LAH (LiAlH4) (No. 152) by DFT-r2SCAN -> volume per atom 13 Å3/atom [experiment: LiAlH4 (P21/c): volume 11.47 Å³/atom (diffraction)]
MnO (I-4m2) by r2SCAN+U -> volume per atom 13 Å3/atom [experiment: MnO (Fm-3m): volume 10.98 Å³/atom (diffraction)]
AgFeCrF7 (No. 9) by r2SCAN+U -> volume per atom 13 Å3/atom
YCuTeSe (No. 156) by DFT-r2SCAN -> volume per atom 25 Å3/atom
Rb2ThCl6 (No. 164) by r2SCAN0 -> volume per atom 32 Å3/atom
Lu5Ge3 (P63/mcm) by DFT-r2SCAN -> volume per atom 23 Å3/atom
TlTiWO5F (No. 46) by DFT-PBEsol -> volume per atom 15 Å3/atom
RbTlS (No. 62) by r2SCAN+rVV10 -> volume per atom 32 Å3/atom
(PCl3)(BrCl) (No. 1) by HSE06+D3 -> volume per atom 32 Å3/atom
LiBr (R-3) by DFT-PBE -> volume per atom 35 Å3/atom [experiment: LiBr (Fm-3m): volume 20.81 Å³/atom (diffraction)]
Ba4NI4F (No. 50) by r2SCAN+rVV10 -> volume per atom 36 Å3/atom
Cu2GaAlSe4 (No. 7) by DFT-r2SCAN -> volume per atom 22 Å3/atom
TlAu4I5 (No. 35) by r2SCAN+rVV10 -> volume per atom 33 Å3/atom
Gd4Rh7Pb6 (No. 229) by DFT-r2SCAN -> volume per atom 21 Å3/atom
Cs2RbBr3 (P4/mmm) by r2SCAN+rVV10 -> volume per atom 37 Å3/atom
SrIrAs (No. 198) by DFT-PBE -> volume per atom 24 Å3/atom
KWSbO6 (No. 1) by DFT-r2SCAN -> volume per atom 14 Å3/atom
LiFeF4 (No. 30) by r2SCAN+U -> volume per atom 11 Å3/atom
Li13Ga5 (P-3m1) by DFT-PBE -> volume per atom 16 Å3/atom
Al2Si5O13 (No. 5) by r2SCAN+D4 -> volume per atom 13 Å3/atom
Ni3BiSbS2 (No. 166) by DFT-r2SCAN -> volume per atom 18 Å3/atom
K2LaTa2O7 (No. 139) by DFT-r2SCAN -> volume per atom 14 Å3/atom
BeAl2GeO6 (No. 4) by DFT-r2SCAN -> volume per atom 9 Å3/atom
OsBe (No. 221) by DFT-r2SCAN -> volume per atom 11 Å3/atom